Computed values

| Formula | Symmetry | System | Method | Result | lab value |
|---|---|---|---|---|---|
| tetragonal NbScO$_4$ | P-4m2 | - | GGA-PBEsol | lattice constant a 3.481 Å; lattice constant c 5.155 Å; density 5.368 g/cm³; mean distance to the nearest neighbour 2.004 Å; shortest distance from Nb to its first shell of neighbours 1.967 Å; longest distance from Nb to its first shell of neighbours 1.967 Å | - |
| tetragonal AgNaCl$_2$ | P4/mmm | - | GGA-PBEsol | lattice constant a 3.890 Å; lattice constant c 5.486 Å; density 4.035 g/cm³; mean distance to the nearest neighbour 2.743 Å | - |
| monoclinic PbGe$_3$Se$_4$ | Cm | +2% (010) biaxial strain | GGA-PBEsol | lattice constant a 11.74 Å; lattice constant b 7.965 Å; lattice constant c 4.157 Å; density 6.334 g/cm³; mean distance to the nearest neighbour 2.691 Å; shortest distance from Se to its first shell of neighbours 2.628 Å | - |
| TiHf3C3N | R3m | -1% biaxial strain in the (0001) plane | GGA-PBE | lattice constant a 3.195 Å; lattice constant c 31.54 Å; density 11.31 g/cm³; mean distance to the nearest neighbour 2.239 Å; shortest distance from Ti to its first shell of neighbours 2.201 Å; longest distance from Ti to its first shell of neighbours 2.243 Å | - |
| cadmoselite (CdSe) | - | at a pressure of 2 GPa | LDA | lattice constant a 4.207 Å; lattice constant c 6.882 Å; density 6.026 g/cm³; mean distance to the nearest neighbour 2.577 Å; shortest distance from Se to its first shell of neighbours 2.577 Å; longest distance from Se to its first shell of neighbours 2.581 Å | CdSe (P63mc) at ambient pressure: density 5.653 g/cm³; CdSe (hexagonal, P63mc) at ambient pressure: a = 4.3, c = 7.02 Å (single crystal) |
| monoclinic SnTaSe$_4$ | P2/m | +3% [001] uniaxial strain | PBE+D3(BJ) | lattice constant a 5.830 Å; lattice constant b 3.611 Å; lattice constant c 6.976 Å; density 6.963 g/cm³; mean distance to the nearest neighbour 2.627 Å; shortest distance from Se to its first shell of neighbours 2.596 Å | - |
| trigonal ordered ZnS$_{0.5}$Se$_{0.5}$ | P3m1 | -0.5% (0001) biaxial strain | GGA-PBE | lattice constant a 3.926 Å; lattice constant c 6.498 Å; density 4.629 g/cm³; mean distance to the nearest neighbour 2.386 Å; shortest distance from Se to its first shell of neighbours 2.443 Å; longest distance from Se to its first shell of neighbours 2.485 Å | - |
| tetragonal Sn$_2$Tl$_2$H$_5$Br | P4/mmm | at a pressure of 1 GPa | r²SCAN | lattice constant a 4.387 Å; lattice constant c 10.23 Å; density 6.166 g/cm³; mean distance to the nearest neighbour 2.372 Å; mean distance from the Tl site to its first shell of neighbours 2.980 Å | - |
| monoclinic Ge$_7$C | C2/m | +2.25% (001) biaxial strain | GGA-PBEsol | lattice constant a 12.83 Å; lattice constant b 7.814 Å; lattice constant c 9.092 Å; density 5.278 g/cm³; mean distance to the nearest neighbour 2.197 Å; shortest distance from C to its first shell of neighbours 2.045 Å | - |
| rhombohedral Cu$_3$NaO$_2$ | R-3m | at a pressure of 10 GPa | GGA-PBEsol | lattice constant a 5.891 Å; lattice constant c 7.738 Å; density 5.262 g/cm³; mean distance to the nearest neighbour 1.825 Å; shortest distance from Na to its first shell of neighbours 2.061 Å; longest distance from Na to its first shell of neighbours 2.061 Å | - |
| monoclinic TaVBi$_3$O$_9$ | P2$_1$ | - | PBE+U | lattice constant a 5.504 Å; lattice constant b 5.551 Å; lattice constant c 12.84 Å; β of the conventional cell 102.0 ° | - |
| orthorhombic NbMn$_3$KO$_9$ | Pmn2$_1$ | - | PBE+U | lattice constant a 3.850 Å; lattice constant b 6.264 Å; lattice constant c 14.77 Å | - |
| trigonal Sn$_2$SeCTe$_5$ | P3m1 | - | rev-vdW-DF2 | lattice constant a 4.119 Å; lattice constant c 17.02 Å; density 6.417 g/cm³; mean distance to the nearest neighbour 2.856 Å | - |
| rhombohedral NiAl | R-3m | +3% (0001) biaxial strain | GGA-PBEsol | lattice constant a 2.782 Å; lattice constant c 11.40 Å; density 5.585 g/cm³; mean distance to the nearest neighbour 2.488 Å; shortest distance from Al to its first shell of neighbours 2.488 Å; longest distance from Al to its first shell of neighbours 2.782 Å | unstrained NiAl (Pm-3m): density 5.9 g/cm³ (298 K) |
| ordered Bi$_2$S$_{1.5}$Te$_{1.5}$ | - | nanosheet | GGA-PBE | lattice constant a 4.244 Å; lattice constant b 7.363 Å; mean distance to the nearest neighbour 2.890 Å; height between the outermost atoms 7.364 Å | - |
| monoclinic MoW$_3$S$_2$Se$_6$ | Pm | +3% [010] uniaxial strain | PBE+D3(BJ) | lattice constant a 5.587 Å; lattice constant b 3.346 Å; lattice constant c 12.60 Å; density 8.359 g/cm³; mean distance to the nearest neighbour 2.466 Å; shortest distance from W to its first shell of neighbours 2.389 Å | - |
| tetragonal ordered KCl$_{0.5}$I$_{0.5}$ | P4/mmm | at a pressure of 1 GPa | GGA-PBEsol | lattice constant a 3.925 Å; lattice constant c 7.839 Å; density 3.308 g/cm³; mean distance to the nearest neighbour 3.350 Å; mean distance from the Cl site to its 8 nearest neighbours 3.299 Å | - |
| AsBrMn$_{2}$ | P3m1 | pressurized to 1 GPa | rVV10 | lattice constant a 3.948 Å; lattice constant c 6.683 Å; density 4.872 g/cm³; mean distance to the nearest neighbour 2.480 Å; shortest distance from Mn to its first shell of neighbours 2.416 Å; longest distance from Mn to its first shell of neighbours 2.769 Å | - |
| CuFeZr2F11 | C2/m | - | PBE+U | lattice constant a 9.092 Å; lattice constant b 6.946 Å; lattice constant c 7.879 Å; β of the conventional cell 116.9 ° | - |
| otavite (CdCO3) | R-3c | +3% biaxial strain in the (0001) plane | GGA-PBEsol | lattice constant a 5.109 Å; lattice constant c 15.46 Å; density 4.916 g/cm³; mean distance to the nearest neighbour 1.504 Å; shortest distance from C to its first shell of neighbours 1.298 Å; longest distance from C to its first shell of neighbours 1.298 Å | unstrained CdCO3 (calcite type, R-3c): a = 4.923, c = 16.287 Å; unstrained CdCO3 (otavite, R-3c): density 5.0265 g/cm³ (X-ray) |
| Cd5Sn | R32 | +2% biaxial strain in the (0001) plane | GGA-PBEsol | lattice constant a 5.399 Å; lattice constant c 15.90 Å; density 8.448 g/cm³; mean distance to the nearest neighbour 3.088 Å; shortest distance from Sn to its first shell of neighbours 3.117 Å; longest distance from Sn to its first shell of neighbours 3.213 Å | - |
| ScInN2 | R-3m | +1% biaxial strain in the (11-20) plane | GGA-PBEsol | lattice constant a 3.269 Å; lattice constant c 15.71 Å; density 6.488 g/cm³; mean distance to the nearest neighbour 2.266 Å; shortest distance from Sc to its first shell of neighbours 2.246 Å; longest distance from Sc to its first shell of neighbours 2.263 Å | - |
| Na2CO3 | C2/m | -1.5% biaxial strain in the (001) plane | r²SCAN | lattice constant a 8.680 Å; lattice constant b 5.197 Å; lattice constant c 6.039 Å; density 2.653 g/cm³; mean distance to the nearest neighbour 1.657 Å; shortest distance from O to its first shell of neighbours 1.285 Å | Na2CO3 (C2/m): a = 8.905, b = 5.237, c = 6.045 Å (on the paper's own axes); unstrained Na2CO3 (natrite, C2/m): density 2.54 g/cm³ |
| cubic Al$_4$ZnMgO$_8$ | F-43m | at a pressure of 5 GPa | GGA-PBE | lattice constant a 8.102 Å; density 4.066 g/cm³; mean distance to the nearest neighbour 1.924 Å; shortest distance from Al to its first shell of neighbours 1.917 Å; longest distance from Al to its first shell of neighbours 1.924 Å; change in volume -2.525 % | - |
| LaYTa2O8 | P2 | -0.5% uniaxial strain along [010] | GGA-PBE | lattice constant a 5.249 Å; lattice constant b 5.642 Å; lattice constant c 5.433 Å; density 7.458 g/cm³; mean distance to the nearest neighbour 2.005 Å; shortest distance from La to its first shell of neighbours 2.404 Å | - |
| hexagonal GaInZn$_2$O$_5$ | P6$_3$/mmc | - | GGA-PBE | lattice constant a 3.351 Å; lattice constant c 22.71 Å; density 5.944 g/cm³; mean distance to the nearest neighbour 2.003 Å | a = 3.291, c = 22.485 Å (single crystal, single-crystal XRD) |
| monoclinic VCaAsO$_6$ | Cm | -1% (001) biaxial strain | r²SCAN | lattice constant a 10.25 Å; lattice constant b 3.672 Å; lattice constant c 6.945 Å; density 3.425 g/cm³; mean distance to the nearest neighbour 1.765 Å; shortest distance from O to its first shell of neighbours 1.624 Å | - |
| orthorhombic Nb$_7$HfC$_2$N$_6$ | Pmm2 | - | GGA-PBE | lattice constant a 4.424 Å; lattice constant b 4.431 Å; lattice constant c 9.013 Å; density 8.804 g/cm³; mean distance to the nearest neighbour 2.211 Å; shortest distance from Hf to its first shell of neighbours 2.214 Å | - |
| orthorhombic NbZrSi$_2$ | Pmmm | at a pressure of 10 GPa | GGA-PBEsol | lattice constant a 3.639 Å; lattice constant b 3.777 Å; lattice constant c 4.495 Å; density 6.458 g/cm³; mean distance to the nearest neighbour 2.622 Å; shortest distance from Zr to its first shell of neighbours 2.622 Å | - |
| orthorhombic Cd$_3$Co$_2$Eu | Cmcm | - | PBE+U | lattice constant a 10.26 Å; lattice constant b 9.188 Å; lattice constant c 5.365 Å | - |
| trigonal MoHfN$_2$ | P-3m1 | - | r²SCAN | lattice constant a 2.958 Å; lattice constant c 5.754 Å; density 11.52 g/cm³; mean distance to the nearest neighbour 2.229 Å; shortest distance from N to its first shell of neighbours 2.225 Å; longest distance from N to its first shell of neighbours 2.241 Å | - |
| La2AuZn | P4/mmm | - | GGA-PBE | lattice constant a 3.794 Å; lattice constant c 7.469 Å; density 8.343 g/cm³; mean distance to the nearest neighbour 3.268 Å; shortest distance from Zn to its first shell of neighbours 3.267 Å; longest distance from Zn to its first shell of neighbours 3.267 Å | - |